Computed values

We ran GGA-PBEsol on Ti₂IrCo₂Al (Amm2, orthorhombic) and found that its largest Al–ligand distance in the first coordination shell is 2.784 Å. We ran LDA (VWN) on TeSe (P4/mmm, tetragonal) and found that its density of states within about 0.2 eV of the Fermi energy is 0.528 states/eV per atom and its average electron speed at the Fermi level is 14.69 10⁵ m/s. When Hg₄SSe₂Te (Cm, monoclinic) is calculated with PET-OMAD-S (machine-learned potential), the minimum optical phonon frequency ω_min at the Γ point (imaginary modes negative) is 11.49 cm^-1. We ran r²SCAN on AlCu (P-6m2) and found that its mean atomic volume is 13.3 Å3/atom. In the lab, AlCu (C2/m) shows a volume of 14.03 Å³/atom (diffraction). When MgZn₂S₃ (P3m1, trigonal) is calculated with GGA-PBEsol, the computed E_gap is 2.26 eV. When In2ZrN2S2 (P-6m2) (at 4 GPa) is calculated with HSE06, the computed E_gap is 0.19 eV. When Co₇Ni (Pmm2, orthorhombic) is calculated with MEAM (force field), the bulk elastic modulus is 202 GPa. When Mn9Ni3O16 (C2) is calculated with PBE+U, the magnetic moment is 0.11 Bohr magnetons per atom.